DFT results

Al6Hf2Ti3Zr in C2/m was studied in DFT-PBEsol, where its near-Fermi-level density of states (DOS, window half-width ≈ 0.4 eV) equals 0.812 states/eV per atom, its Hill shear modulus equals 65.97 GPa, its Young's modulus (Voigt–Reuss–Hill average) equals 166.6 GPa, its highest Γ-point phonon frequency of the simulation cell equals 317.6 cm⁻¹, its mixing enthalpy with respect to P4/mmm HfTiAl2 and P4/mmm ZrTiAl2 equals 0.126 meV atom⁻¹ and its Poisson's ratio (Voigt–Reuss–Hill average) equals 0.262.

Within WC, hexagonal molybdenum phosphide (+4.5% shear deformation between [0001] and [11-20]) is found to have a near-Fermi-level density of states (DOS, window half-width ≈ 0.2 eV) of 0.405 states/eV per atom and a mean Fermi velocity ⟨v_F⟩ of 6.000 10⁵ m/s.

double perovskite Ba2O6ScTa in Fm-3m was studied in WC, where its calculated minimum direct energy gap equals 3.053 eV. When it is measured, the band gap is 4.66 eV (powder, diffuse reflectance).

Within DFT-PBEsol, A15 Nb3Ge in Pm-3n (+3% uniaxial strain along [001], other dimensions held) is found to have a near-Fermi-level density of states (DOS, window half-width ≈ 0.2 eV) of 1.230 states/eV per atom and a tension-positive uniaxial stress of 7.271 GPa.

AuAlSe2 in R-3m was studied in DFT (r2SCAN), where its hole eff. mass (directional harmonic avg.) equals 0.506 m₀.

Within DFT (LDA), Hg3S2Te in Imm2 is found to have a volume per atom of 27.5 Å^3/atom.

Cs3CuRb2Sb2 in R-3m was studied in DFT (LDA) (remark: doubtful: it includes the strain energy of another functional's geometry), where its formation energy from the elements equals -0.40 eV per atom.

Ge5Sn in Imm2 ((010)-plane biaxial strain: +3%) was studied in PET-MAD-S 1.6 (machine-learned potential), where its volume per atom equals 26.0 Å^3/atom.

Al4Ir5Nb in P4/mmm was studied in PBEsol+DMFT, where its maximum dynamically screened moment of a d shell in the paramagnetic state equals 0.069 Bohr magnetons, its largest unscreened (instantaneous) d-shell local moment equals 1.696 Bohr magnetons and its quasiparticle mass enhancement equals 1.046.

Within optB86b-vdW, Ge3MoSiW in Amm2 is found to have a near-Fermi-level density of states (DOS, window half-width ≈ 0.2 eV) of 0.211 states/eV per atom.

Within DFT-PBEsol, BaPbHgO2Br2 in Cm (remark: without LO-TO splitting) is found to have a maximum zone-center phonon frequency (no LO-TO splitting) of 560 cm⁻¹.

Within LDA (VWN), CHf2N2Ta in I4mm (fixed Hf2ZrCN2 cell) is found to have a calculated electronic band gap of 0.00 eV.

AuGeAs2 in C2/m (at 20 GPa) was studied in r2SCAN+SOC, where its near-Fermi-level density of states (DOS, window half-width ≈ 0.2 eV) equals 0.304 states/eV per atom.

Within HISS, Ag4Al3 in Immm (+2% biaxial strain in the (001) plane) is found to have a near-Fermi-level density of states (DOS, window half-width ≈ 0.2 eV) of 0.229 states/eV per atom, a strain energy of 5.335 meV atom⁻¹ and a half-trace of the in-plane stress tensor (compression negative) of 2.456 GPa.

Br2ClHRb4 in P2/m (-3% axial strain in the [001] direction) was studied in DFT-PBEsol, where its volume per atom equals 35.4 Å^3/atom.

Within DFT (r2SCAN), CaRh2 in Fd-3m is found to have a formation energy from the elements of -0.44 eV per atom.

Within BEEF-vdW, AuMoTi2 in Fm-3m is found to have a lowest optical-branch frequency at the BZ center (negative for an imaginary mode) of 152.0 cm⁻¹.

cubic Laves phase Cr2Nb ((001)-plane biaxial strain: +0.5%) was studied in DFT (r2SCAN), where its lowest optical-branch frequency at the BZ center (negative for an imaginary mode) equals 194.9 cm⁻¹.

Within GW (G0W0 from PBE), HfN2Sr in P4/nmm is found to have a calculated electronic band gap of 2.47 eV.

Al2As4MgSn in I-42m was studied in optB86b-vdW, where its conduction-band effective mass equals 0.09 m₀.

Within r2SCAN+D3(BJ), BiInS in C2/m is found to have a volume per atom of 30.1 Å^3/atom.

Within DFT (LDA), Sr2AsBr in R-3m is found to have a conduction-band effective mass of 0.21 m₀.

Fe2PtPd in P4/mmm (+0.8% biaxial strain in the (001) plane) was studied in DFT-PBEsol, where its near-Fermi-level density of states (DOS, window half-width ≈ 0.2 eV) equals 0.675 states/eV per atom, its mean Fermi velocity ⟨v_F⟩ equals 4.452 10⁵ m/s, its spin polarisation in the vicinity of the Fermi level equals -45.76 %, its maximum atom-resolved spin moment equals 2.945 Bohr magnetons, its strain energy equals 1.376 meV atom⁻¹ and its half-trace of the in-plane stress tensor (compression negative) equals 2.101 GPa.

Within DFT-PBEsol, NaScCu2Cl6 in R-3 is found to have a volume per atom of 22.5 Å^3/atom.

tantalum pentoxide (Ta2O5) in Cmmm (at 6 GPa) was studied in hybrid DFT (HSE06) (remark: without LO-TO splitting), where its maximum zone-center phonon frequency (no LO-TO splitting) equals 904 cm⁻¹.

H5IrSr2 in I4mm (+3.6% axial strain in the [001] direction) was studied in hybrid DFT (HSE06), where its volume per atom equals 14.2 Å^3/atom.

Ba2O5Sc2 in C2/m (fixed Ba2In2O5 cell) was studied in DFT-PBEsol (remark: without LO-TO splitting), where its maximum zone-center phonon frequency (no LO-TO splitting) equals 585 cm⁻¹.

Within BLYP, HgS5Zn4 in R3m is found to have a calculated electronic band gap of 0.70 eV.

Within DFT (r2SCAN), LaO6PtSb in P312 is found to have a volume per atom of 14.0 Å^3/atom.

BiIn2SbSe4 in P2/m ((001)-plane biaxial strain: -1.6%) was studied in PET-OMAD-S (machine-learned potential), where its volume per atom equals 26.6 Å^3/atom.

Ti2LiSb3 in P-4m2 was studied in DFT-PBEsol, where its lowest optical-branch frequency at the BZ center (negative for an imaginary mode) equals 74.12 cm⁻¹, its phonon resistivity ρ_ph perpendicular to c at T = 300 K equals 68.67 μΩ-cm, its c-axis resistivity due to electron-phonon scattering at 300 K equals 108.8 μΩ-cm, its electron-phonon interaction constant lambda equals 0.429 and its electronic mean free path ℓ at 300 K equals 2.949 nm.

Within TM, C15 LaNi2 in Fd-3m is found to have a volume per atom of 15.9 Å^3/atom. As measured, it has a volume of 15.86 Å³/atom (diffraction).